crystal	space group	system	experimental value	method	remark	atomic volume [Å^3/atom]
MnSnNi10	#12	-	-	hybrid DFT (HSE06)	doubtful: the cell isn't fully relaxed	12.0
VRhPtZn	I-4m2	-	-	hybrid DFT (HSE06)	doubtful	13.9
ordered In0.6Al0.4As0.8Sb0.2	#160	-	-	PET-MAD-S 1.6 (machine-learned potential)	-	27.3
Ti2AlC	#160	-	-	DFT (r2SCAN)	-	13.9
titanium disulphide	#8	-	TiS2 (C2/m): volume = 39.12 Å³/atom (diffraction)	HSE06+D3(BJ)	-	18.0
CaZnGe	#129	-	-	hybrid DFT (HSE06)	-	21.4
CaRh2AlSi	#107	at 5 GPa	-	DFT (r2SCAN)	-	16.8
Ga2AlN3	P3m1	+2% uniaxial strain along [0001]	-	DFT (r2SCAN)	-	11.2